MnCdTe2 (space group Cm, no. 8), [100] axis strained uniaxially by +1.5% / DFT-PBEsol / average volume per atom: 32 Å^3/atom
hcp Ge (space group P63/mmc) / DFT-PBEsol / average volume per atom: 18 Å^3/atom [expt.: Ge (Fd-3m): volume 22.64 Å³/atom (298 K, diffraction)]
WBa3O6 (space group Fm-3m, no. 225) / DFT-PBE / a-axis length: 8.940 Å / volumetric mass density: 6.431 g cm⁻³ / average nearest-neighbor distance ⟨dNN⟩: 2.246 Å
Al2GeSiO7 (space group Cm) / DFT-PBEsol / average volume per atom: 11 Å^3/atom
HfRbCsF6 (space group P3m1, no. 156), [11-20] axis strained uniaxially by +1% / DFT-PBE / E_strained − E_unstrained: 0.155 meV per atom / uniaxial tensile stress (negative in compression): 0.249 GPa
ordered PbSe0.75Te0.25 (space group P4mm, no. 99) / DFT-r2SCAN / electron effective mass m*: 0.20 mₑ
Zn3CaO4 (space group Cm, no. 8) / DFT-PBE / mean bond length between the Ca site and its 4 nearest neighbours: 2.193 Å
Co2IrTa (space group P4/mmm, no. 123), shear strain of +2.25% between the [110] and [001] directions / DFT-PBEsol / calculated VBM–CBM gap: 0.0 eV
Cu2AsF (space group P-4m2, no. 115) / revPBE / C44: -0.65 GPa
ordered CuIn0.5Ga0.5Se2 (space group I-42m, no. 121), [001] axis strained uniaxially by +2.25% / AM05 / calculated VBM–CBM gap: 0.0 eV
B2NP (space group P3m1) / SCAN / electron effective mass m*: 0.41 mₑ
ordered Cd0.25Hg0.25Zn0.5Se (space group P3m1, no. 156), ε_biax = +2% in the (11-20) plane, all other strains zero / DFT-PBE / average nearest-neighbor distance ⟨dNN⟩: 2.576 Å / shortest center-to-vertex distance in the Hg coordination polyhedron: 2.699 Å / longest Hg–neighbour distance in the first coordination sphere: 2.723 Å